DFT results

rock-salt ZnO (space group Fm-3m), Ru substituting for Zn, 1 in 27
functional: DFT (LDA)
remark: doubtful: it includes the strain energy of another functional's geometry
ΔE_sub: 3.33 eV

Ba2TiSnO6 (space group Fm-3m)
functional: RPA@r²SCAN
energy of mixing ΔE_mix (reference states: BaTiO3 and BaSnO3, both in space group P4mm): -7.374 meV atom⁻¹

Y4SnSbS2 (space group P2/m)
functional: DFT (r2SCAN)
bulk modulus B_0: 71 GPa

La4Ag3Au (space group P4/mmm)
functional: DFT (r2SCAN)
DOS within ~0.4 eV of E_F: 0.933 states/eV per atom

Sc3RhCu2, (10-10)-cut slab, ≈8-Å-thick layer, film plane {211} in the underlying cubic frame, outermost Cu exchanged for Ni
functional: hybrid DFT (HSE06)
calculated band gap: 0.00 eV

Mg2CdZn2O5 (space group Imm2), Cu_Zn center (site 1 of 2), substitution level 1/10
functional: hybrid DFT (HSE06)
ΔE_sub: 2.29 eV

LaCoAl (space group P2_1/c), (010) slab, 8.8 Å thick
functional: DFT (r2SCAN)
work function φ: 3.22 eV

CuIn (space group C2/m), Pb_In center (next to 6 Cu and 6 In), substitution level 1/15
functional: DFT (r2SCAN)
a-axis lattice constant: 12.73 Å
b: 4.469 Å
length of lattice vector c: 7.439 Å
mean distance between the dopant and its 12 nearest neighbours: 3.004 Å
change in cell volume per atom: 1.602 %

VW (space group Imma), (001) slab, 17.4 Å thick
functional: DFT (r2SCAN)
calculated band gap: 0.00 eV

MnZrS3 (space group P21/m), (001) surface, 14.4 Å film
functional: PBEsol+DMFT
largest persistent d-electron local moment in the paramagnet: 4.490 Bohr magnetons
maximum short-time (τ = 0) d-shell moment: 4.536 Bohr magnetons

Sc25Cd2N27 (space group R-3m), well-separated dopants
functional: DFT (r2SCAN)
DOS within ~0.4 eV of E_F: 0.218 states/eV per atom
pairwise interaction energy ΔE_int (positive = repulsive): -0.001 eV

Ti3HfCN3 (space group Pm-3m), Sn substituting for Hf, 1 in 4
functional: r²SCAN+SOC
ΔE_sub: 6.59 eV

Ba2CdAsBi (space group Cmc2_1)
functional: PET-OMAD-S (machine-learned potential)
ΔE_f: -0.86 eV/atom

Pt2In3 (space group P-3m1), Ga_Pt center, substitution level 1/12
functional: DFT (r2SCAN)
remark: doubtful
ΔE_sub: 2.12 eV

SnSe (space group P21/m), sheet, 1 layer
functional: r²SCAN+rVV10
remark: doubtful: the cells may differ in a second way, such as a distortion that only some of them made, so their differences needn't come from the stated change
calculated direct gap E_g,dir: 1.188 eV
measured: bulk SnSe (orthorhombic layered Pmcn, Pnma): smallest direct gap = 1.05 eV (300 K, polarised white-light reflection/transmission)

L12 ZrPt3 (space group Pm-3m)
functional: EAM (force field)
cell volume per atom: 17.5 Å3/atom
measured: volume = 15.88 Å³/atom (diffraction)

Sc6O5 (space group C2/m), neutral V_O center (site 2 of 3), 33-atom supercell
functional: DFT (r2SCAN)
DOS within ~0.4 eV of E_F: 0.516 states/eV per atom

ordered Sn0.375Ge0.5625Si0.0625 (space group Cm)
functional: DFT (PBEsol)
remark: doubtful: it relaxed to a cell whose proportions differ from the given one's by over 8%
DOS within ~0.4 eV of E_F: 0.145 states/eV per atom

Mg2PdNi (space group P4/mmm)
functional: DFT (PBEsol)
a-axis lattice constant: 4.186 Å
length of lattice vector c: 3.336 Å

TiNb2Ru3 (space group P-3m1), (10-10) surface, 7.6 Å film
functional: HISS
work function φ: 3.74 eV

NaYTl2Cl6 (space group R-3), (11-20) slab, 15.0 Å thick
functional: hybrid DFT (HSE06)
VBM depth below vacuum: 7.58 eV

Mg3La3Cu3As5P (space group P31m)
functional: DFT (r2SCAN)
calculated density: 5.454 g/cm3
mean NN distance: 2.647 Å
a-axis lattice constant: 7.365 Å
length of lattice vector c: 7.039 Å
mean P–neighbor distance (4 nearest neighbors): 2.576 Å
mean As–neighbor distance (4 nearest neighbors): 2.594 Å

Co7Cu (space group Imm2), (100) surface, 3.7 Å film
functional: DFT (LDA)
remark: doubtful: it includes the strain energy of another functional's geometry
γ_surf: 3.50 J/m^2

CoPTe (space group P2_1/c), (001) slab, 11.5 Å thick
functional: OFR2
remark: doubtful: it includes the strain energy of another functional's geometry
γ_surf: 0.82 J/m^2